Calculated properties

When unstrained NiPtF6 (R-3) is measured, the volume is 12.00 Å³/atom (diffraction). According to LDA, NiPtF6 (#148) (-0.75% (0001) biaxial strain) has an atomic volume of 11 A^3/atom. In experiments on Bi (R-3m) at ambient pressure, the volume is 35.07 Å³/atom (78 K, diffraction). At the SCAN level, elemental bismuth (Bi) (#129) (external pressure of 1 GPa) (remark: doubtful) shows an atomic volume of 33 A^3/atom. According to PET-OMat-S (machine-learned potential), ordered Hf0.5Ti0.5O2 (#115) has an atomic volume of 11 A^3/atom. According to MACE-MPA-0 (machine-learned potential), Fe3NiB4 (#8) has an atomic volume of 8 A^3/atom.